First-principles data

ordered InTe0.25Se0.375S0.375 [P3m1]
functional: PBE+D3(BJ)
computed energy band gap: 0.1 eV

TaWMo2N4 [P3m1]
functional: PET-MAD-S 1.6 (machine-learned potential)
bulk modulus K: 255 GPa

TiMoN2 [R-3m]
functional: PBEsol
D(E) averaged from about 0.2 eV below to about 0.2 eV above EF: 0.552 states/eV per atom
average vF: 5.386 10⁵ m/s

Ga2AlN3 [P3m1], 33% unlike-species pairs, P3m1 ordering
functional: HSE06@PBE
computed direct band gap: 3.517 eV
lab value: Ga2AlN3 (alloy, P63mc): band gap 4.09 eV (film, photoluminescence peak)

W2MoSi6 [C222], +1% isotropic strain within the (001) plane
functional: PET-OMat-S (machine-learned potential)
cell volume per atom: 14 A^3/atom

YSc2N3 [Cmcm], uniaxially strained by -2.25% along [010]
functional: PET-OMat-S (machine-learned potential)
remark: without LO-TO splitting
maximum zone-center phonon frequency (no LO-TO splitting): 600 1/cm

ordered GeSe0.375Te0.625 [Cm]
functional: PET-OMAD-S (machine-learned potential)
heat of formation: -0.1 eV atom⁻¹

BZrN2Cl [I-4m2]
functional: HSEsol
computed energy band gap: 3.8 eV

Pt6AgZn [P4/mmm], +0.5% uniaxial strain along [100]
functional: PBEsol
D(E) averaged from about 0.2 eV below to about 0.2 eV above EF: 0.777 states/eV per atom
strain energy: 0.170 meV/atom
uniaxial stress (+ tensile, − compressive): 0.678 GPa

C3Si [P-4m2], +2% (001) biaxial strain, out-of-plane dimension fixed
functional: Tersoff (force field)
strain energy: 77.69 meV/atom
avg. in-plane stress (+ = tension): 45.15 GPa

L12 titanium trialuminide [Pm-3m]
functional: LDA
heat of formation: -0.4 eV atom⁻¹
lab value: TiAl3 (γ, I4/mmm): formation enthalpy -142.3 kJ/mol

Ba4HfO6 [R-3c], uniaxial [0001] strain of +1.5%, laterally clamped
functional: PBEsol
computed energy band gap: 3.1 eV